First-principles data

crystal & symmetry & case & functional & result & lab value \\
\hline
MnCl$_2$ & P2/m, #10 & - & GGA-PBE & average volume per atom 22.9 A^3/atom & - \\
KHgP & P6$_3$/mmc, #194 & - & GGA-PBE & computed band gap 0.00 eV & - \\
Na$_2$RhH$_5$ & Fmm2, #42 & - & r²SCAN & average volume per atom 11.9 A^3/atom & - \\
β-CrPO$_4$ & Cmcm, #63 & - & a test of r²SCAN+U's magnetic order (no splitting calculated) & average altermagnetic splitting ⟨ΔE⟩ from HSE06 0.000 eV & - \\
MoIr3 & P63/mmc & - & r²SCAN & formation energy from the elements -0.36 eV per atom & - \\
Cr3TiS6 & Cmc21 & - & r²SCAN & ρ$_{calc}$ 3.70 g/cm³; energy above the convex hull of competing phases 21 meV per atom; cohesive energy 4.46 eV per atom & - \\
N$_2$H$_2$O$_7$Br$_2$ & C2, #5 & nonmagnetic calculation & r²SCAN+D4 & formation energy from the elements -0.30 eV per atom & - \\
CsNaSn$_2$ & P2$_1$/c, #14 & - & r²SCAN & average volume per atom 39.6 A^3/atom & - \\
LaScSi & I4/mmm, #139 & - & r²SCAN & average volume per atom 25.7 A^3/atom & - \\
B$_3$N$_3$Cl$_6$ & R3, #146 & - & r²SCAN+D4 & average volume per atom 18.7 A^3/atom & - \\
Fe$_5$Ge$_3$O$_{12}$ & P1, #1 & - & r²SCAN+U & average volume per atom 10.1 A^3/atom & - \\
CuMnO$_3$ & P-1, #2 & - & HSE & formation energy from the elements -1.26 eV per atom & - \\
MgC$_2$ & P4$_2$/mnm, #136 & - & r²SCAN & formation energy from the elements 0.32 eV per atom & formation enthalpy = 21 kcal/mol (298 K) \\
CaI$_2$ & P4$_2$/m, #84 & - & r²SCAN & ρ$_{calc}$ 2.76 g/cm³; cohesive energy 3.38 eV per atom & CaI2 (P-3m1): density = 3956 kg/m³ (298 K), cohesive energy = 227.5 kcal/mol (298 K) \\
YNiO$_3$ & P2$_1$/c, #14 & - & HSE & average volume per atom 10.5 A^3/atom & - \\
Ca$_4$Au$_3$In & Im-3m, #229 & - & r²SCAN & ρ$_{calc}$ 7.31 g/cm³; energy above the convex hull of competing phases 69 meV per atom; cohesive energy 3.34 eV per atom; electronic density of states at the Fermi level N(E$_F$) 0.62 per eV per atom & - \\
CaBi$_2$S$_4$ & R-3m, #166 & - & HSE06+D3 & computed lowest direct bandgap 1.78 eV; ρ$_{calc}$ 5.73 g/cm³; energy above the convex hull of competing phases 51 meV per atom & - \\
RhGe & Pnma, #62 & - & r²SCAN & average volume per atom 15.1 A^3/atom & volume = 15.01 Å³/atom (diffraction) \\
OsBe2 & Pnma & - & r²SCAN & formation energy from the elements -0.28 eV per atom & - \\
MnInAs & P4/nmm & - & GGA-PBE & ρ$_{calc}$ 5.97 g/cm³; energy above the convex hull of competing phases 124 meV per atom; cohesive energy 3.11 eV per atom; electronic density of states at the Fermi level N(E$_F$) 0.36 per eV per atom & - \\
TaMoCl$_7$ & P4$_2$/mmc, #131 & - & r²SCAN+rVV10 & maximum magnetic moment on an individual atom 1.83 μ_B; magnetisation μ$_{0M}$ 0.00 T; ferromagnetic stabilization energy relative to the lowest competing magnetic order -100 meV per magnetic atom & - \\
RbCo$_2$O$_3$ & Cc, #9 & - & r²SCAN+U+rVV10 & computed lowest direct bandgap 1.47 eV & - \\
CuNCl & P3m1, #156 & - & r²SCAN+D3 & ρ$_{calc}$ 3.24 g/cm³; energy above the convex hull of competing phases 47 meV per atom & - \\
Hg$_3$AsS$_4$Br & P6$_3$mc, #186 & - & r²SCAN & formation energy from the elements -0.28 eV per atom & - \\
Pb(AsF$_6$)F & P-1, #2 & - & r²SCAN & ρ$_{calc}$ 5.80 g/cm³; energy above the convex hull of competing phases -116 meV per atom; cohesive energy 3.76 eV per atom & - \\
Ti5BeTe2 & I4/mcm & - & r²SCAN & average volume per atom 16.9 A^3/atom & - \\
PbB$_2$O$_3$F$_2$ & P6$_3$cm, #185 & - & r²SCAN+rVV10 & computed band gap 5.94 eV & - \\
Lu$_2$Ru$_3$B$_{10}$ & P2/m, #10 & - & GGA-PBE & formation energy from the elements -0.42 eV per atom & - \\
K$_5$Ni$_2$O$_6$ & C2/m, #12 & - & r²SCAN & computed lowest direct bandgap 0.12 eV & - \\
MnCoB & P-62m, #189 & transition: Curie & PBE linear response & Weiss constant θ from linear-response J$_{ij}$ 1108 K; width of the magnon spectrum calculated by linear response 906 meV & - \\
TiBH & R-3m, #166 & - & GGA-PBE & formation energy from the elements -0.77 eV per atom & - \\
orthorhombic LuCrO$_3$ & - & - & GGA-PBE & formation energy from the elements -2.75 eV per atom & - \\